DFT results

| Formula | Space group | System | Functional | Remark | ω_max(Γ) [cm^-1] | measured |
|---|---|---|---|---|---|---|
| tetragonal CsO₂ | I4/mmm, tetragonal | at 2 GPa | MACE-MPA-0 (machine-learned potential) | without LO-TO splitting | 1194 | CsO2 (I4/mmm) at ambient pressure: highest zone-centre phonon = 1136 cm⁻¹ (single crystal, Raman) |
| CuAgCl₂ | P3m1, trigonal | - | DFT (PBEsol) | without LO-TO splitting | 268 | - |
| dhcp Al | P63/mmc | at 1.5 GPa | MEAM (force field) | without LO-TO splitting | 320 | - |
| Ni₃PtGe₂Si₂ | Pm, monoclinic | - | SevenNet-l3i5 (machine-learned potential) | without LO-TO splitting | 373 | - |
| TiScN₂ | P4/mmm, tetragonal | at 10 GPa | PET-OMat-S (machine-learned potential) | without LO-TO splitting | 624 | - |
| Zn₂MgO₃ | Imm2, orthorhombic | ε_biax = +3% in the (001) plane | DFT (PBE) | without LO-TO splitting | 515 | - |
| wurtzite AlSb | P63mc | -2.25% biaxial strain in the (10-10) plane, other dimensions held | PET-MAD-S 1.6+D3(BJ) (machine-learned potential) | without LO-TO splitting | 347 | unstrained AlSb (F-43m): highest zone-centre phonon = 319 cm⁻¹ (infrared reststrahlen reflectivity) |
| Al₂ScYN₄ | Pmm2, orthorhombic | - | PET-OMAD-S (machine-learned potential) | without LO-TO splitting | 705 | - |
| PbIn | Pm3̄m, cubic | - | MACE-MPA-0 (machine-learned potential) | without LO-TO splitting | 74 | - |
| Au | R3̄m, rhombohedral | - | r2SCAN meta-GGA | without LO-TO splitting | 117 | - |
| CuBaSeF | P4/nmm, tetragonal | - | WC | without LO-TO splitting | 287 | - |
| MoSSe | P6̄m2, hexagonal | ε_biax = -2% in the (0001) plane | GFN1-xTB (tight binding) | doubtful: it relaxed to a cell whose proportions differ from the given one's by over 8%; without LO-TO splitting | 401 | MoSSe (P3m1): highest zone-centre phonon = 442 cm⁻¹ (film, 1 layer, 10 K, Raman) |
| Tl2TeCl6 | Fm-3m | +2% uniaxial strain along [001], other dimensions held | PET-MAD-S 1.6 (machine-learned potential) | without LO-TO splitting | 300 | - |
| NbHfPb₂O₆ | I4/m, tetragonal | - | SevenNet-l3i5 (machine-learned potential) | without LO-TO splitting | 709 | - |
| CaF₂ | Fm3̄m, cubic | +1% [001] uniaxial strain | MACE-MPA-0 (machine-learned potential) | without LO-TO splitting | 289 | unstrained CaF2 (fluorite, Fm-3m): highest zone-centre phonon = 320 cm⁻¹ (Raman spectroscopy) |
| hcp Fe | P6₃/mmc, hexagonal | +2.25% equibiaxial strain in (101̄0), other strain components zero | SevenNet-0 (machine-learned potential) | without LO-TO splitting | 145 | - |
| B2 NiAl | Pm-3m | on the lattice of NiGa | MACE-MPA-0 (machine-learned potential) | without LO-TO splitting | 252 | - |
| NbSi2 | I4/mmm | on the lattice of WSi2 | optB88-vdW | without LO-TO splitting | 377 | - |
| Bi₂O₂Se | I4/mmm, tetragonal | -1.5% [001] uniaxial strain | PBE+D3(BJ) | without LO-TO splitting | 438 | - |
| ZnHgS₂ | P3m1, trigonal | - | MACE-MPA-0 (machine-learned potential) | without LO-TO splitting | 301 | - |
| WTi | Cmmm, orthorhombic | -3% [010] uniaxial strain | DFT (PBEsol) | without LO-TO splitting | 243 | - |
| SnZnO₂ | P4/nmm, tetragonal | - | SevenNet-l3i5+D3(BJ) (machine-learned potential) | without LO-TO splitting | 503 | - |
| AlGa₂P₃ | P3m1, trigonal | ε_biax = +2% in the (0001) plane | DFT (PBEsol) | without LO-TO splitting | 432 | - |
| Nb₅As₆ | P6₃/mcm, hexagonal | - | PET-OMat-S (machine-learned potential) | without LO-TO splitting | 258 | - |